DFT results

[DFT-r2SCAN] C54 titanium disilicide, ε_[010] = -1.5%, uniaxial: density of electronic states g(E) within roughly 0.2 eV on either side of the Fermi level = 0.340 states/eV per atom, unscreened plasma energy averaged over polarisation directions = 5.369 eV, product of resistivity and electron mean free path, averaged over directions = 12.03 10⁻¹⁶ Ω m², strain energy = 3.422 meV/atom, uniaxial stress σ (positive in tension) = -5.259 GPa [expt.: unstrained TiSi2 (Fddd): plasma energy = 4.2 eV (Drude fit to optical constants)]
[vdW-DF-cx] WMoN (tungsten molybdenum nitride) (I-4m2): density of electronic states g(E) within roughly 0.2 eV on either side of the Fermi level = 0.646 states/eV per atom
[DFT-PBE] zinc-blende Sn0.5Ge0.5, +1.6% isotropic strain within the (001) plane: density of electronic states g(E) within roughly 0.2 eV on either side of the Fermi level = 0.067 states/eV per atom, strain energy = 3.484 meV/atom, mean in-plane normal stress in the tension-positive convention = 1.147 GPa
[WC] Ni3Si (Pm-3m) (remark: doubtful: the average over energy may be far from the value at the Fermi level itself, and can even change the other way): density of electronic states g(E) within roughly 0.2 eV on either side of the Fermi level = 0.552 states/eV per atom, average Fermi velocity = 1.504 10⁵ m/s
[DFT-PBEsol] L12 scandium trialuminide: density of electronic states g(E) within roughly 0.2 eV on either side of the Fermi level = 0.316 states/eV per atom, average Fermi velocity = 7.516 10⁵ m/s, unscreened plasma energy averaged over polarisation directions = 5.751 eV, product of resistivity and electron mean free path, averaged over directions = 13.13 10⁻¹⁶ Ω m²
[revPBE] TaNbMo (I4mm), on the lattice of TaWMo: density of electronic states g(E) within roughly 0.2 eV on either side of the Fermi level = 0.820 states/eV per atom, average Fermi velocity = 5.730 10⁵ m/s
[DFT-r2SCAN] B2 ruthenium aluminide (Pm-3m): density of electronic states g(E) within roughly 0.2 eV on either side of the Fermi level = 0.748 states/eV per atom, unscreened plasma energy averaged over polarisation directions = 8.016 eV, in-plane Drude plasma frequency = 8.020 eV, Drude ħω_p (c-axis component) = 8.008 eV, product of resistivity and electron mean free path, averaged over directions = 5.576 10⁻¹⁶ Ω m², ab-plane ρ × λ = 5.552 10⁻¹⁶ Ω m²
[LAK] Cr3Si-type AuV3: density of electronic states g(E) within roughly 0.2 eV on either side of the Fermi level = 1.431 states/eV per atom